DFT-PBEsol gives MoTiN2 (R-3m) a lattice constant a of 2.979 Å, a lattice constant c of 14.93 Å, a density of 7.461 g/cm³ and a mean distance to the nearest neighbour of 2.103 Å. DFT-r2SCAN predicts that Mg2PbSeTe2 (Imm2) (+1% axial strain in the [010] direction) has a lattice constant a of 4.497 Å, a lattice constant b of 4.763 Å, a lattice constant c of 19.84 Å, a density of 4.609 g/cm³, a mean distance to the nearest neighbour of 2.762 Å and a shortest distance from Te to its first shell of neighbours of 2.778 Å. DFT-PBEsol gives Bi4Pb7Se13 (C2/m) (+0.5% axial strain in the [100] direction) a lattice constant a of 14.07 Å, a lattice constant b of 4.198 Å, a lattice constant c of 23.40 Å, a density of 8.017 g/cm³, a mean distance to the nearest neighbour of 2.891 Å and a shortest distance from Se to its first shell of neighbours of 2.775 Å. Experimentally, Bi4Pb7Se13 (C2/m) has a = 13.991, b = 4.262, c = 23.432 Å (300 K, on the paper's own axes). Experimentally, unstrained Bi4Pb7Se13 (monoclinic, C2/m) has a density of 7.96 g/cm³ (single crystal, 298 K, calculated from X-ray cell, X-ray diffraction). DFT-PBEsol predicts that CuCs2AsBr6 (P4/mmm) (pressurized to 3 GPa) has a lattice constant a of 5.147 Å, a lattice constant c of 10.33 Å, a density of 5.363 g/cm³, a mean distance to the nearest neighbour of 2.765 Å, a shortest distance from As to its first shell of neighbours of 2.573 Å and a longest distance from As to its first shell of neighbours of 2.603 Å. DFT-PBE predicts that RhSr2O4 (I4/mmm) (pressurized to 6 GPa) has a lattice constant a of 3.872 Å, a lattice constant c of 12.55 Å, a density of 6.038 g/cm³, a mean distance to the nearest neighbour of 2.099 Å, a shortest distance from Rh to its first shell of neighbours of 1.936 Å and a longest distance from Rh to its first shell of neighbours of 2.049 Å. Experiment gives RhSr2O4 (K2NiF4 type, I4/mmm) at ambient pressure a = 3.85, c = 12.9 Å (sample not phase-pure, X-ray diffraction). rev-vdW-DF2 gives MoW3SSe7 (P3m1) (biaxially strained by +1% in the (0001) plane) a lattice constant a of 3.318 Å, a lattice constant c of 25.87 Å, a density of 8.299 g/cm³, a mean distance to the nearest neighbour of 2.530 Å, a shortest distance from S to its first shell of neighbours of 2.442 Å and a longest distance from S to its first shell of neighbours of 2.442 Å. DFT-PBEsol gives Mn3OF5 (P-1) (biaxially strained by +4.5% in the (001) plane) (remark: not the ground state) a lattice constant a of 5.979 Å, a lattice constant b of 6.006 Å, a lattice constant c of 7.462 Å, a density of 4.008 g/cm³, a mean distance to the nearest neighbour of 2.013 Å and a shortest distance from O to its first shell of neighbours of 1.901 Å. DFT-PBE gives GeSiCSn (Cm) (biaxially strained by +0.75% in the (100) plane) a lattice constant a of 12.74 Å, a lattice constant b of 3.549 Å, a lattice constant c of 7.056 Å, a density of 4.912 g/cm³, a mean distance to the nearest neighbour of 2.091 Å and a shortest distance from Ge to its first shell of neighbours of 2.330 Å.